crystal & symmetry & case & method & result & lab value \\
\hline
calcite-type gallium borate & - & - & GGA-PBEsol & bulk modulus K 202 GPa & - \\
BaBe$_{2}$N$_{2}$ & I4/mcm & - & LAK & cell volume per atom 14 A^3/atom & - \\
Ta$_{2}$TiC$_{3}$ & P$\bar{3}$m1 & - & r²SCAN & formation enthalpy -0.9 eV atom⁻¹ & - \\
ordered Ga$_{0.5}$Al$_{0.5}$Sb & P$\bar{4}$m2 & pressure: 4 GPa & PET-OMAD-S+D3(BJ) (machine-learned potential) & cell volume per atom 26 A^3/atom & - \\
beta′-CuZn & - & biaxial ε$_{∥}$ = -2%, (111) plane & GGA-PBEsol & cell volume per atom 12 A^3/atom & unstrained CuZn (Pm-3m): volume 12.77 Å³/atom (diffraction) \\
TaSi$_{3}$C$_{4}$ & P3m1 & - & PET-OMAD-S (machine-learned potential) & formation enthalpy -0.1 eV atom⁻¹ & - \\
TiNiSi & F-43m & at 5 GPa & HSE & calculated energy gap 1.1 eV & - \\
Cu4ICl3 & P-43m & - & PET-OMAD-S (machine-learned potential) & cell volume per atom 20 A^3/atom & - \\